We ran HSE06 on KYHfTiO6 (F-43m) (at 4 GPa) and found that its atomic volume is 12 Å³ per atom.
We ran HSE06 on La3Si2 (P4/mbm) and found that its atomic volume is 28 Å³ per atom.
When intermetallic LuFeGa5 (P4/mmm) is calculated with PET-OMat-S (machine-learned potential), the atomic volume is 17 Å³ per atom.
When PbTiAs2O8 (P-3) is calculated with PBEsol, the 50th-percentile optical transition energy is 6.210 eV and the direction-averaged hole mass m_h (harmonic mean) is 2.736 m_0.
We ran TASK on chromium oxide (CrO) (P4_2/mmc) and found that its net spin moment is 0.0 μB/atom.
When Zr2Cu2GeSiSb2 (P-4m2) is calculated with LDA, the atomic volume is 17 Å³ per atom.
We ran Stillinger-Weber (force field) on HgZn3S2Se2 (Pmm2) (remark: without LO-TO splitting) and found that its highest phonon wavenumber at q = 0 (without LO–TO splitting) is 445 1/cm.
When C5H10N2O2 (C2/c) is calculated with rVV10, the average electron effective mass is 1.31 m_0.
When Ba3OsSb2O6 (P-3m1) is calculated with rMS-RPBEl, the average DOS within approximately ±0.4 eV of the Fermi level is 0.378 states/eV per atom.
When intermetallic W2Co3Ag3 (Amm2) (at 5 GPa) is calculated with MS1, the calculated band-gap energy is 0.0 eV.
We ran PBEsol on intermetallic Nb3Al (P4/mmm) (shear strain of +4.5% between the [110] and [001] directions) (remark: doubtful) and found that its mean carrier speed at the Fermi energy is 3.533 10⁵ m/s.
When zirconium ruthenium silicide (Zr2RuSi2) (Immm) is calculated with PET-OMat-S (machine-learned potential), the Hill-averaged shear modulus G_H is 97.94 GPa, the Young's modulus (Voigt–Reuss–Hill average) is 245.5 GPa, the Poisson's ratio (Voigt–Reuss–Hill average) is 0.253, the v_L (polycrystal) is 6.654 km s⁻¹, the transverse sound velocity v_t of the polycrystalline aggregate is 3.825 km s⁻¹ and the Debye temperature from elastic constants is 493.3 K.
We ran HSE06 on intermetallic Hf2ZnAl (Amm2) and found that its calculated band-gap energy is 0.0 eV.
We ran CHGNet 0.3.0 (machine-learned potential) on Ni and found that its atomic volume is 11 Å³ per atom. As measured, it has a volume of 10.94 Å³/atom (293 K, diffraction).
We ran PBEsol on Cu6SnTeS8 (F-43m) and found that its ΔE_f is -0.1 eV atom⁻¹.
When Sr3SiO (Pnma) is calculated with r2SCAN, the a-axis lattice constant is 7.153 Å, the unit-cell edge length b is 10.11 Å, the lattice parameter c is 7.131 Å, the ρ is 3.954 g/cm³, the average nearest-neighbor distance is 2.688 Å and the min. Sr–1NN distance is 2.562 Å. In experiments on Sr3SiO (Pnma), a = 7.117, b = 10.074, c = 7.125 Å (diffraction, on the paper's own axes).
When LiICl2 (P6_3/mmc) (at 0.5 GPa) is calculated with LDA, the atomic volume is 24 Å³ per atom.
We ran HSE06 on magnesium mercury sulfide (MgHg3S4) (R3m) and found that its calculated E_g (direct) is 0.971 eV.
When TiPt2SSe5 (P3m1) (biaxially strained by +1% in the (0001) plane) is calculated with rev-vdW-DF2, the average DOS within approximately ±0.2 eV of the Fermi level is 0.252 states/eV per atom, the elastic strain energy is 1.882 meV atom⁻¹ and the average in-plane stress (tensile positive) is 1.462 GPa.
We ran PET-MAD-S 1.6 (machine-learned potential) on cesium tin chloride (Cs2SnCl6) (I4/mmm) (initial structure: P4/mnc) and found that its atomic volume is 32 Å³ per atom. Experimentally, Cs2SnCl6 (Fm-3m) has a volume of 30.77 Å³/atom (diffraction).
When Al4Sb3Se (Cmmm) is calculated with SCAN, the average DOS within approximately ±0.2 eV of the Fermi level is 0.388 states/eV per atom.
We ran rVV10 on SnMoSSe3 (Pm) and found that its incompressibility is 36 GPa.
When La3Zn2N3P2 (I4/mmm) is calculated with PBEsol, the average DOS within approximately ±0.2 eV of the Fermi level is 0.411 states/eV per atom.
When Ba2LaSbO6 (R-3) (-1.5% biaxial strain in the (0001) plane) is calculated with rSCAN, the calculated E_g (direct) is 5.022 eV.
When gold germanide (Au8Ge) (I4/mmm) is calculated with PBEsol, the lowest Γ-point phonon frequency excluding acoustic modes (imaginary reported as negative) is 41.98 1/cm.
We ran LDA on GeSc2S4 (Cmme) (remark: doubtful: it includes the strain energy of another functional's geometry) and found that its ΔE_f is -1.5 eV atom⁻¹.
We ran EAM (force field) on intermetallic CoAg (P2_1/m) (remark: doubtful; without LO-TO splitting) and found that its highest phonon wavenumber at q = 0 (without LO–TO splitting) is 271 1/cm.
When intermetallic Al5Cd (Pmma) (keeping the Al5Zn lattice) is calculated with PBEsol, the average DOS within approximately ±0.4 eV of the Fermi level is 0.360 states/eV per atom.
When intermetallic MoRu4Al3 (P4/mmm) is calculated with PBEsol, the incompressibility is 245 GPa.
We ran rev-vdW-DF2 on dolomite CaMgC2O6 (R-3) (uniaxial [11-20] strain of +0.8%) and found that its elastic strain energy is 0.200 meV atom⁻¹ and its uniaxial stress (+ tensile, − compressive) is 1.103 GPa.
We ran SevenNet-l3i5 (machine-learned potential) on intermetallic Ca3Ag4In2 (C2/m) (uniaxial [100] strain of +2.4%) and found that its elastic strain energy is 1.570 meV atom⁻¹ and its uniaxial stress (+ tensile, − compressive) is 0.816 GPa.
When intermetallic Sr2MgAg4Ga3 (P-4m2) is calculated with PET-OMAD-S (machine-learned potential), the lowest Γ-point phonon frequency excluding acoustic modes (imaginary reported as negative) is 50.49 1/cm.